Ra2YBiO6 (C2/m); BEEF-vdW; cell volume per atom: 17.0 Å3/atom
La3ZnIn2 (P4/mmm, #123); r2SCAN; single-crystal elastic constant C33: 66.21 GPa; single-crystal elastic constant C44: 39.42 GPa; isotropically averaged Drude plasma energy: 3.245 eV; Drude ħω_p (ab-plane component): 3.270 eV; Drude plasma frequency for light polarized along c: 3.195 eV; direction-averaged ρλ: 23.56 10⁻¹⁶ Ω m²
CaCu2As2 (P-3m1); PBEsol; ΔEf: -0.42 eV/atom
Ca2AuZn2 (Immm, #71); r2SCAN; ΔEf: -0.49 eV/atom
V4SnC2Se (P-6m2, #187); PET-MAD-S 1.6 (machine-learned potential) (remark: without LO-TO splitting); maximum zone-center phonon frequency (no LO-TO splitting): 630 cm-1
Sr5SSe4 (I4/mmm, #139); r2SCAN+D4 (remark: doubtful); me*: 0.40 m_0
BaSb2Bi (C2/m, #12); r2SCAN+D3(BJ)-ATM; ΔEf: -0.60 eV/atom
BaPdO3 (C2/m, #12); r2SCAN; cell volume per atom: 14.9 Å3/atom
Rh2CuGe (Fm-3m, #225); PBEsol; ΔEf: -0.40 eV/atom
CsZnAs (P4/nmm, #129); HSE06; calculated band gap Eg: 0.51 eV
wolframite-type magnesium wolframate, +0.8% biaxial strain parallel to (001); HSE06; calculated direct band gap: 4.913 eV; vs measured: unstrained MgWO4 (wolframite, monoclinic, P2/c): band gap 4.06 eV
Co3Ga2Ge (Cmmm, #65), shear strain of +2.4% between the [100] and [001] directions; HSE06; calculated band gap Eg: 0.00 eV
CsNaCdTe2 (I-4m2, #119); r2SCANh; calculated direct band gap: 2.136 eV
CrMoPd8 (P4/m), on the lattice of CrMoNi8; r2SCAN (remark: without LO-TO splitting); maximum zone-center phonon frequency (no LO-TO splitting): 401 cm-1
ZrHfRu (I4mm, #107); PET-OMat-S (machine-learned potential); Hill-averaged shear modulus GH: 63.95 GPa; E_VRH: 166.8 GPa; single-crystal elastic constant C11: 273.8 GPa; single-crystal elastic constant C12: 78.89 GPa; single-crystal elastic constant C13: 90.49 GPa; single-crystal elastic constant C33: 214.4 GPa
GaBP2 (P3m1); HSE06; min. optical phonon freq. at Γ (imag. as negative): 73.36 cm-1